First-principles data

r2SCAN meta-GGA gives ThUSb2N2 in P4/nmm a volume of 22.5 Å³/atom.
r2SCAN meta-GGA gives orthorhombic rubidium gallium oxide RbGaO2 in Cmce, orthorhombic a theoretical band gap Eg of 3.58 eV.
r2SCAN+U predicts that tetragonal FeNF3 in I41md, tetragonal has a largest local moment of 4.09 μ_B, a μ_0M_s of 0.00 T and a FM stabilisation energy against the most favourable competing order of -85.1 meV per magnetic atom.
GW (G₀W₀@r2SCAN) predicts that BeAl2SiP4 in Pc (start: r²SCAN) has a theoretical band gap Eg of 2.41 eV.
r2SCAN meta-GGA gives tetragonal cerium platinum boride CePt3B in P4mm, tetragonal a volume of 16.4 Å³/atom.
r2SCAN+D4 gives tetragonal lithium aluminum niobium oxide Li2AlNbO5 in P4/nmm, tetragonal a heat of formation of -2.87 eV/atom.
r2SCAN meta-GGA predicts that Co3FeGaSe6 in P63 has a magnetic moment of 0.00 μB per atom.
optB86b-vdW gives rhombohedral TlOCl in R-3m, rhombohedral a theoretical smallest direct bandgap minus fundamental bandgap of an isolated layer of 0.10 eV, an IP of the freestanding monolayer of 8.07 eV, a ΔE_vac across an isolated layer of 0.00 eV, a theoretical band gap shift of the free-standing single layer relative to the bulk of 0.40 eV and a net magnetic moment per unit area of a freestanding monolayer of 0 μB per nm².
r2SCAN+rVV10 predicts that AgNb2Te4 in Pm has a volume of 25.9 Å³/atom.
HSE06 hybrid DFT predicts that mullite-type Bi2Al4O9 has a theoretical direct gap Eg^dir of 4.20 eV, a theoretical density of 6.21 g/cc and an E_compound − E_competing phases of -27 meV/atom. In experiments on Bi2Al4O9 (Pbam), the density is 6220 kg/m³.
r2SCAN meta-GGA gives cubic NaLiPtZn intermetallic in F-43m, cubic a shear modulus of 25 GPa and a tensile modulus of 66 GPa.
r2SCAN meta-GGA predicts that tetragonal cesium molybdenum fluoride CsMoF4 in P4/mmm, tetragonal has a theoretical density of 4.44 g/cc, an E_compound − E_competing phases of 22 meV/atom and a cohesive energy of 4.42 eV/atom.
r2SCAN meta-GGA gives trigonal cesium copper selenide CsCu3Se2 in P-3m1, trigonal a r2SCAN high-frequency relative permittivity of 5.05.
r2SCAN meta-GGA gives trigonal Cs2K2Ni3In5 intermetallic in P-3m1, trigonal a heat of formation of -0.18 eV/atom.
DFT (PBE) gives tetragonal rubidium zinc oxide Rb2ZnO2 in I4/mmm, tetragonal a volume of 24.2 Å³/atom. In the lab, Rb2ZnO2 (P21/c) shows a volume of 21.15 Å³/atom (diffraction).
DD-r2SCANH with spin-orbit coupling gives rhombohedral SrHf(BO3)2 in R-3c, rhombohedral an energy by which the lowest direct gap exceeds the band gap with the DD-r2SCANH functional of 0.06 eV.
r2SCAN+rVV10 gives monoclinic lanthanum bismuth nickel oxide LaBiNi2O6 in C2/m, monoclinic a theoretical density of 6.70 g/cc, an E_compound − E_competing phases of 157 meV/atom and a cohesive energy of 5.11 eV/atom.
PBEsol against the same mixture gives rhombohedral Ba3Ac2Sb2Se3 in R3m, rhombohedral (compare: mixture) an energy above the competing phase assemblage at the GGA-PBEsol level of 42 meV/atom.
HSEsol gives CaMg3Se4 in Pm a theoretical direct gap Eg^dir of 3.39 eV, a theoretical density of 3.20 g/cc and an E_compound − E_competing phases of 118 meV/atom.
r2SCAN meta-GGA predicts that monoclinic lithium copper iron fluoride LiCuFeF6 in Pc, monoclinic has a theoretical density of 4.06 g/cc, an E_compound − E_competing phases of 7 meV/atom and a cohesive energy of 4.19 eV/atom.
r2SCAN+U gives CrTaO4 in I41md a largest local moment of 2.44 μ_B, a μ_0M_s of 0.00 T and a FM stabilisation energy against the most favourable competing order of -0.7 meV per magnetic atom.
r2SCAN meta-GGA gives hexagonal Pd5Sn3 intermetallic in P63/mcm, hexagonal a theoretical density of 10.20 g/cc, an E_compound − E_competing phases of 91 meV/atom, a cohesive energy of 4.22 eV/atom and a density of states at the Fermi energy of 0.38 per eV per atom.
HSE06 hybrid DFT gives rhombohedral ordered GaSe0.5S0.5 in R3m, rhombohedral a theoretical direct gap Eg^dir of 2.22 eV.
r2SCAN meta-GGA predicts that monoclinic barium copper gallium nitride BaCuGa3N4 in Cm, monoclinic has a theoretical density of 6.65 g/cc, an E_compound − E_competing phases of 209 meV/atom and a cohesive energy of 4.12 eV/atom.
r2SCAN meta-GGA gives orthorhombic copper platinum oxide CuPtO2 in Pmmm, orthorhombic a volume of 11.9 Å³/atom.
r2SCAN meta-GGA predicts that orthorhombic thallium yttrium cobalt oxide TlY2CoO5 in Immm, orthorhombic has a shear modulus of 85 GPa and a tensile modulus of 214 GPa.
r2SCAN meta-GGA predicts that hexagonal SrNi2Pd3 intermetallic in P6/mmm, hexagonal has a theoretical density of 8.52 g/cc, a cohesive energy of 4.13 eV/atom and a density of states at the Fermi energy of 0.842 per eV per atom.
DFT (PBE) predicts that tetragonal NiPd3 intermetallic in I4/mmm, tetragonal has a volume of 14.4 Å³/atom.
r2SCAN meta-GGA gives monoclinic lithium molybdenum oxide LiMoO2 in P21/m, monoclinic a shear modulus of 100 GPa and a tensile modulus of 249 GPa.
PBE+D3 predicts that (C3N3Cl3)(Cl2)2 in Cm has a volume of 21.0 Å³/atom.
r2SCAN meta-GGA gives tetragonal potassium copper phosphide KCu2P4 in I4/mmm, tetragonal a theoretical density of 3.71 g/cc, an E_compound − E_competing phases of -16 meV/atom, a cohesive energy of 3.50 eV/atom and a density of states at the Fermi energy of 0.16 per eV per atom.
r2SCAN+D4 gives N2S5O4Cl4 in C2 a magnetic moment of 0.00 μB per atom.